First-principles data

At the rMS-RPBEl level, a neutral Mg-site vacancy (site 2 of 3) in Mg5Pd [P4/mmm, tetragonal] (24-atom host supercell) shows a density of states within about 0.4 eV of the Fermi level of 0.373 states/eV per atom. According to PBEsol, Heusler FeCo2Ge [Fm-3m, cubic] has a density of states within about 0.4 eV of the Fermi level of 1.142 states/eV per atom, a spin polarisation near the Fermi level of -66.67 % and a largest spin moment on one atom of 2.792 μB. At the HSE06 level, Sr2Rh4Ga3Sn [P-4m2, tetragonal] shows a density of states within about 0.4 eV of the Fermi level of 0.378 states/eV per atom. At the r2SCAN level, Sb substituting for Sn in A15 V3Sn [Pm-3n] (1 in 8) shows a density of states within about 0.4 eV of the Fermi level of 1.208 states/eV per atom. At the v2-sregTM level, AlB2-type chromium diboride shows a density of states within about 0.4 eV of the Fermi level of 0.514 states/eV per atom, a spin polarisation near the Fermi level of 49.04 % and a largest spin moment on one atom of 1.807 μB. Experiment gives it an ordered moment of 0.5 μB (hexagonal C32 (AlB2-type), single crystal, for Cr, neutron scattering). At the LAK level, TaCo3Al2 [P4/mmm, tetragonal] shows a density of states within about 0.4 eV of the Fermi level of 0.463 states/eV per atom. According to MS1, a Li dopant on a Mg site (14-fold site) in BaMg6Sn2 [P4/mmm, tetragonal] (1 out of 24) has a density of states within about 0.4 eV of the Fermi level of 0.329 states/eV per atom. According to r2SCAN, K3TiNb2O9 [P-3m1] has a density of states within about 0.4 eV of the Fermi level of 0.372 states/eV per atom. According to HISS, a neutral Zr-site vacancy (site 2 of 4) in Hf4Zr4CN7 [Cm, monoclinic] (48-atom host supercell) has a density of states within about 0.4 eV of the Fermi level of 0.207 states/eV per atom. At the HSE06 level, a neutral Sc-site vacancy in Sc2ZrS3 [P63/mmc, hexagonal] (36-atom host supercell) shows a density of states within about 0.4 eV of the Fermi level of 0.345 states/eV per atom. According to r2SCAN, a neutral native Ga interstitial in Mg2GaGe [P21/m, monoclinic] (32-atom host supercell) has a density of states within about 0.4 eV of the Fermi level of 0.256 states/eV per atom. At the r2SCAN level, a Mn dopant on a Fe site in filled skutterudite EuFe4P12 (1 out of 8) shows a density of states within about 0.4 eV of the Fermi level of 0.335 states/eV per atom, a spin polarisation near the Fermi level of 22.56 %, a net spin moment of the cell of 15.21 μB and a largest spin moment on one atom of 6.309 μB. According to r2SCAN, a neutral Zn-site vacancy (6-fold site) in Ba2Zn3In2 [C2/m, monoclinic] (28-atom host supercell) has a density of states within about 0.4 eV of the Fermi level of 0.690 states/eV per atom. At the OFR2 level, a neutral Pd-site vacancy in VPdS2 [P-6m2, hexagonal] (36-atom host supercell) shows a density of states within about 0.4 eV of the Fermi level of 0.655 states/eV per atom. At the r2SCAN level, a Cu dopant on a Pd site in BaPdGa6 [P4/mmm, tetragonal] (1 out of 4) shows a density of states within about 0.4 eV of the Fermi level of 0.285 states/eV per atom. At the r2SCAN level, a neutral Zr-on-Zn antisite in Zr4ZnGa [P4/mcc] (24-atom cell) (remark: doubtful: the average over energy may be far from the value at the Fermi level itself, and can even change the other way) shows a density of states within about 0.4 eV of the Fermi level of 0.970 states/eV per atom. According to PBEsol, a neutral Fe-on-Ni antisite in Fe9Pt2Ni [P4/mmm, tetragonal] (48-atom host supercell) has a density of states within about 0.4 eV of the Fermi level of 1.216 states/eV per atom, a spin polarisation near the Fermi level of -23.17 %, a net spin moment of the cell of 98.95 μB and a largest spin moment on one atom of 2.683 μB. At the HSE06 level, Sb substituting for Sn in a sheet of NbSn2S6 (1 in 8) shows a density of states within about 0.4 eV of the Fermi level of 0.159 states/eV per atom. According to r²SCAN+SOC, a neutral native F interstitial in AgHgF6 [P-1, triclinic] (32-atom host supercell) has a density of states within about 0.4 eV of the Fermi level of 0.205 states/eV per atom. At the r2SCAN level, Ba3Mg3CdAu4 [Cm, monoclinic] shows a density of states within about 0.4 eV of the Fermi level of 0.524 states/eV per atom and an energy of mixing from Ba3Mg4Au4 and Ba3Cd4Au4 in the Immm structure of -6.185 meV/atom. According to HISS, a neutral Pd-site vacancy (site 3 of 3) in Ca2Pd4Ge3Si [P-4m2, tetragonal] (30-atom host supercell) has a density of states within about 0.4 eV of the Fermi level of 0.347 states/eV per atom. According to r2SCAN, BaSn3 [I4/mmm, tetragonal] has a density of states within about 0.4 eV of the Fermi level of 0.460 states/eV per atom, a shear modulus (Hill average) of 23.88 GPa, a Young's modulus (Hill average) of 59.31 GPa, an elastic constant C11 of 72.43 GPa, an elastic constant C12 of 20.87 GPa and an elastic constant C13 of 22.85 GPa. According to HSE06, MoIr2Rh4Ga [P4/mmm] has a density of states within about 0.4 eV of the Fermi level of 0.418 states/eV per atom, a shear modulus (Hill average) of 163.6 GPa, a Young's modulus (Hill average) of 415.3 GPa, an elastic constant C11 of 544.9 GPa, an elastic constant C12 of 132.7 GPa and an elastic constant C13 of 212.4 GPa. According to r2SCAN, a neutral Mg-site vacancy in BaMgAg [I4/mmm, tetragonal] (30-atom host supercell) has a density of states within about 0.4 eV of the Fermi level of 0.710 states/eV per atom.